First-principles data

yttrium scandium aluminum nitride YSc2AlN4 in R-3m, No. 166, at 9 GPa; PET-OMat-S (machine-learned potential) (remark: without LO-TO splitting); maximum zone-center phonon frequency (no LO-TO splitting): 677 cm⁻¹
rubidium magnesium phosphide RbMg4P3 in P4/mmm, No. 123; PET-OMat-S (machine-learned potential) (remark: without LO-TO splitting); maximum zone-center phonon frequency (no LO-TO splitting): 351 cm⁻¹
AcSCl in F-43m, No. 216; r2SCAN+D4 (remark: without LO-TO splitting); maximum zone-center phonon frequency (no LO-TO splitting): 225 cm⁻¹
Hf-Ga compound HfGa2 in Cmcm, No. 63; DFT (PBEsol) (remark: without LO-TO splitting); maximum zone-center phonon frequency (no LO-TO splitting): 228 cm⁻¹
germanium ditelluride in P3121, No. 152; PET-MAD-S 1.6 (machine-learned potential) (remark: without LO-TO splitting); maximum zone-center phonon frequency (no LO-TO splitting): 229 cm⁻¹
As3BN4 in P-43m, No. 215; DFT (r2SCAN) (remark: without LO-TO splitting); maximum zone-center phonon frequency (no LO-TO splitting): 760 cm⁻¹
Ca-Ru compound Ca4Ru in Pm-3m, No. 221; DFT (PBEsol) (remark: without LO-TO splitting); maximum zone-center phonon frequency (no LO-TO splitting): 203 cm⁻¹
Cr2La2O3Se2 in I4/mmm, No. 139, on the lattice of La2Cr2O3S2; PET-OMat-S (machine-learned potential) (remark: without LO-TO splitting); maximum zone-center phonon frequency (no LO-TO splitting): 515 cm⁻¹
ordered Hg0.6Zn0.4Te in I-4m2, No. 119; PET-OMat-S (machine-learned potential) (remark: without LO-TO splitting); maximum zone-center phonon frequency (no LO-TO splitting): 171 cm⁻¹
beryllium gallium aluminum selenide BeGaAlSe4 in I-4, No. 82; WC (remark: without LO-TO splitting); maximum zone-center phonon frequency (no LO-TO splitting): 490 cm⁻¹
zinc-blende cadmium monosulfide in F-43m, No. 216, +6.75% shear strain between [001] and [110]; PBEsol+D3(BJ) (remark: without LO-TO splitting); maximum zone-center phonon frequency (no LO-TO splitting): 249 cm⁻¹; vs experiment: CdS (F-43m): highest zone-centre phonon = 246 cm⁻¹ (film, 4.1 nm, 100 K, in situ resonant Raman)
LaSbS2F2 in Pmn21, No. 31, +2.25% biaxial strain in the (001) plane, other dimensions held; DFT (PBEsol) (remark: without LO-TO splitting); maximum zone-center phonon frequency (no LO-TO splitting): 367 cm⁻¹